DFT results

crystal & symmetry & theory & modulus of rigidity [GPa] & tensile modulus [GPa] & expt. \\
\hline
KPtGa6 & P4/nmm & r²SCAN & 25 & 66 & - \\
Zn3Ti2GeN6 & Cm & r²SCAN & 70 & 185 & - \\
AsLiO6Te & P312, trigonal & r2SCAN+rVV10 & 45 & 116 & - \\
GdAl & Pbcm & r²SCAN & 42 & 103 & - \\
Al3KO5 & P2_12_12_1, orthorhombic & r²SCAN & 47 & 123 & - \\
F36Ga8GdIn3 & P-3, trigonal & r²SCAN & 33 & 77 & - \\
HfRu2Zr & Fm-3m, cubic & r²SCAN & 101 & 259 & - \\
CoMnO2 & I-42d, tetragonal & r2SCAN+U & 31 & 86 & - \\
CaYPd6 & Fm-3m & r²SCAN & 40 & 109 & - \\
ReW3Zr2 & P4_332, cubic & r²SCAN & 94 & 250 & - \\
GaO12RhW2Y2 & P2_1, monoclinic & r²SCAN & 90 & 233 & - \\
NaCo3GeO8 & R-3m & r²SCAN & 43 & 107 & - \\
Co12Ni9Te4 & Pmm2, orthorhombic & r²SCAN & 61 & 153 & - \\
FHK2 & R-3m, rhombohedral & r²SCAN & 14 & 36 & - \\
GdFeSc30Te16Se32 & Pmm2 & r2SCAN+rVV10 & 31 & 77 & - \\
LiIn5Se4S4 & P-42m & r2SCAN+rVV10 & 17 & 44 & - \\
H2Hf2N3 & R-3m, rhombohedral & r2SCAN+D4 & 67 & 162 & - \\
Al7Mn7Ni2 & P4/mmm, tetragonal & r²SCAN & 81 & 190 & - \\
HfO2 & Pa-3, cubic & r²SCAN & 112 & 294 & HfO2 (P21/c): shear modulus 109.2 GPa (powder, sonic resonance at room temperature); HfO2 (monoclinic, P21/c): Young's modulus 240 GPa (298 K) \\
Al3Ca10O50Si10Ta3Ti4 & P-1, triclinic & r²SCAN & 75 & 189 & - \\
In31MoSe40S8 & P1 & r2SCAN+rVV10 & 21 & 53 & - \\
MnFeAl4 & P4/mmm & r²SCAN & 91 & 216 & - \\
wurtzite AsIn & P6_3mc, hexagonal & r2SCAN+rVV10 & 28 & 72 & AsIn (F-43m): shear modulus 29.5 GPa (isotropic average of measured elastic constants), Young's modulus 74 GPa \\
Cr2GeO6 & P42/mnm & r²SCAN & 130 & 335 & - \\
NiPd5Pt2 & P4/mmm, tetragonal & r²SCAN & 73 & 195 & - \\
AlCu4Ni4 & I4/mmm, tetragonal & r²SCAN & 70 & 188 & - \\
B2C2Ta3 & P-6m2, hexagonal & GGA-PBEsol & 188 & 474 & - \\
Ba4CuMnRh4 & P2/m, monoclinic & r²SCAN & 11 & 28 & - \\
Mn3O2(TeO3)2 & C2/c & r2SCAN+U+rVV10 & 25 & 65 & - \\
Ni9Al6Si10 & R3m & r²SCAN & 89 & 227 & - \\
Ba9O30Sn11 & P1, triclinic & r²SCAN & 98 & 242 & - \\
K2Sc6Te9 & P-62m & GGA-PBEsol & 18 & 46 & - \\